Simulation summary

Q: What does N12 give for IrAsSe (space group P213)?
A: The mean high-frequency relative permittivity is 17.10, the static refractive index n(0) averaged over directions is 4.135 and the birefringence Δn (ne − no) is 0.000.

Task: estimate the r2SCAN+D3(BJ) result for Sb2Se2Te (space group R3m) (under uniaxial strain of +2.4% in the [1-100] direction, other dimensions fixed).
Answer: lowest Γ-point phonon frequency excluding acoustic modes (imaginary reported as negative) 39.40 cm^-1

Q: What does vdW-DF3-opt2 give for AuSn (space group I4/mmm)?
A: The V/N is 23.4 Å³ per atom.
When AuSn (P63/mmc) is measured, the volume is 22.35 Å³/atom (diffraction).

Q: What does DFT (r2SCAN) give for InAuNiSn (space group P3m1)?
A: The D(E) averaged from about 0.2 eV below to about 0.2 eV above EF is 0.482 states/eV per atom, the average vF is 7.926 10⁵ m/s, the ħω_p (directional average) is 7.003 eV, the unscreened plasma energy in the basal plane is 7.798 eV, the Drude plasma frequency for light polarized along c is 5.053 eV and the ρ × λ (directional average) is 9.347 10⁻¹⁶ Ω m².

Task: estimate the PET-OMAD-S (machine-learned potential) result for TiTa2Nb3 (space group P4/mmm).
Answer: lowest Γ-point phonon frequency excluding acoustic modes (imaginary reported as negative) 51.63 cm^-1

Q: What does GW (G₀W₀@r2SCAN) give for AlSc2Ga2N5 (space group R-3m)?
A: The computed lowest direct band-gap energy E_dir is 2.753 eV.

Task: estimate the DFT (r2SCAN) result for LaLuV2O8 (space group I-4m2).
Answer: lowest Γ-point phonon frequency excluding acoustic modes (imaginary reported as negative) 76.54 cm^-1, mean high-frequency relative permittivity 4.037, static refractive index n(0) averaged over directions 2.009 and birefringence Δn (ne − no) 0.190

Task: estimate the DFT-LDA result for YInSbAsO8 (space group I-4m2).
Answer: computed lowest direct band-gap energy E_dir 1.712 eV

Q: What does DFT (r2SCAN) give for Cu2CdGeSeTe3 (space group Cm) (-0.75% biaxial strain in the (001) plane)?
A: The length of lattice vector a is 8.529 Å, the lattice parameter b is 8.548 Å, the lattice parameter c is 7.273 Å, the crystallographic density Dx is 5.939 g/cc, the nearest-neighbor distance averaged over all atoms is 2.508 Å and the minimum first-shell coordination distance d_min of Te is 2.559 Å.

Task: estimate the DFT (r2SCAN) result for Co2SiGe3 (space group Pn-3m).
Answer: D(E) averaged from about 0.4 eV below to about 0.4 eV above EF 0.427 states/eV per atom, highest phonon frequency at q = 0 for the cell used in the calculation 285.9 cm^-1 and formation energy referenced to the Fm-3m phases of CoSi2 and CoGe2 35.80 meV/atom

Q: What does mBEEF give for NbVO5 (space group Ama2) (+3.6% biaxial strain in the (001) plane)?
A: The computed lowest direct band-gap energy E_dir is 2.343 eV.

Q: What does DFT (r2SCAN) give for In2TlAl2Sb5 (space group Imm2) (at 6 GPa)?
A: The length of lattice vector a is 4.397 Å, the lattice parameter b is 21.98 Å, the lattice parameter c is 6.188 Å, the crystallographic density Dx is 6.091 g/cc, the nearest-neighbor distance averaged over all atoms is 2.651 Å and the minimum first-shell coordination distance d_min of Sb is 2.585 Å.

Q: What does PBE0-1/3 give for Cu2SiS3 (space group Cmc2_1) (under biaxial strain of -3% in the (001) plane, other dimensions fixed)?
A: The computed lowest direct band-gap energy E_dir is 4.014 eV, the E(ε) − E(0) is 19.82 meV/atom and the mean in-plane stress (negative in compression) is -6.344 GPa.
In the lab, unstrained Cu2SiS3 (Cc) shows a band gap of 2.56 eV (powder).

Task: estimate the DFT (r2SCAN) result for Lu2Si2O7 (space group C2/m).
Answer: minimum first-shell coordination distance d_min of Si 1.622 Å and maximum first-shell bond length around silicon 1.633 Å

Task: estimate the sX-LDA result for MgCu2SiS4 (space group Pmn2_1).
Answer: computed energy gap 3.01 eV
As measured, MgCu2SiS4 (Pmn21) has a band gap of 3.2 eV (orthorhombic).

Q: What does DFT-LDA give for CdAg (space group R-3m)?
A: The computed energy gap is 0.00 eV.
In experiments on CdAg (Pm-3m), the band gap is 0 eV (metallic, no gap).